First-principles data

CoAgCl3 (Cmc21, No. 36), 2D form, 1-layer / r²SCAN+D3(BJ) (remark: not the ground state) / net magnetization 0.60 μ_B/atom
TiK2RbCl6 (R-3, No. 148) / r²SCAN+D3(BJ)-ATM / net magnetization 0.10 μ_B/atom
GaCoSc2 (Fm-3m, No. 225) / HSE06 (remark: not the ground state) / net magnetization 0.31 μ_B/atom
Al2Ni3Co2(110) surface (C2/m, No. 12), 9.8 Å thick film / WC / net magnetization 0.43 μ_B/atom
Sn4FeMn(100) surface (I422, No. 97), 9.7 Å thick film / r2SCAN / net magnetization 0.90 μ_B/atom
Fe3Si4(001) surface (C2/m, No. 12), 4.4 Å thick film / PBEsol / net magnetization 0.51 μ_B/atom
Co6TiZr2P6 (Fmmm, No. 69) / r2SCAN / net magnetization 0.27 μ_B/atom
CuGdS2 (P21/c, No. 14) / r2SCAN / net magnetization 1.75 μ_B/atom
Hf4CrN4 (I4/m) / PBEsol / net magnetization 0.02 μ_B/atom
MoHfO4(110) surface (I41/amd, No. 141), 7.0 Å thick film / r²SCAN+D3(BJ)-ATM / net magnetization 0.33 μ_B/atom
Al2Fe3Si(10-10) surface (P63/mmc, No. 194), 8.3 Å thick film / PBEsol / net magnetization 0.78 μ_B/atom
InRh2Np2 (P4/mbm, No. 127) / r2SCAN / net magnetization 1.39 μ_B/atom
CrRbI3(100) surface (C2/m, No. 12), 20.4 Å thick film / PBEsol / net magnetization 0.80 μ_B/atom
USiSe (I4/mmm), (100) surface, 7.7 Å film / MS-B86bl / net magnetization 0.64 μ_B/atom
Al2Fe3B2(110) surface (Cmmm, No. 65), 8.5 Å thick film / HSE06 / net magnetization 0.87 μ_B/atom
Ni4MnGe(100) surface (C2/m, No. 12), 3.7 Å thick film / HSE06 / net magnetization 1.11 μ_B/atom
AlFe2(001) surface (I41/amd, No. 141), 16.7 Å thick film / PBEsol+SOC / net magnetization 1.37 μ_B/atom
AlTiBr5Cl (P1, No. 1) / HSE06 / net magnetization 0.12 μ_B/atom
Ni2Fe3Mn2(100) surface (C2/m, No. 12), 4.9 Å thick film / HSE06 (remark: not the ground state) / net magnetization 2.58 μ_B/atom
NiPd5(110) surface (P4/mmm, No. 123), 7.7 Å thick film / BEEF-vdW / net magnetization 0.39 μ_B/atom
Ni4PdPt3(110) surface (P4mm, No. 99), 3.8 Å thick film / HSE06 (remark: doubtful: the cells may be in different spin or electronic states, so their differences needn't come from the stated change) / net magnetization 0.72 μ_B/atom
Zr2TaFe, (110) film, about 9 Å thick / r2SCAN (remark: doubtful) / net magnetization 0.16 μ_B/atom
Hf2VS4Te2 (C2/m) / LDA / net magnetization 0.17 μ_B/atom
NiCrP (Pnma, No. 62) / r2SCAN (remark: not the ground state) / net magnetization 1.00 μ_B/atom [measured: net moment = 0.272 μB/atom (with 9.7% by weight of a second NiCrP phase, at 4.2 K, from an Arrott plot of magnetisation, on a polycrystal)]